formula  symmetry  expt.  functional  remark  formation energy [eV per atom]
WMoO6  No. 99  -  PBEsol  -  -2.1
TlCu2Se2  No. 139  formation enthalpy -118.6 kJ/mol (298 K, EMF of cells with a Cu+ solid electrolyte)  WC  doubtful: it includes the strain energy of another functional's geometry  -0.2
RuNiAl2  P4/mmm  -  PBEsol  -  -0.7
SnGe2Sb6S3Te9  No. 8  -  r2SCAN+rVV10+SOC  doubtful: it includes the strain energy of another functional's geometry  -0.1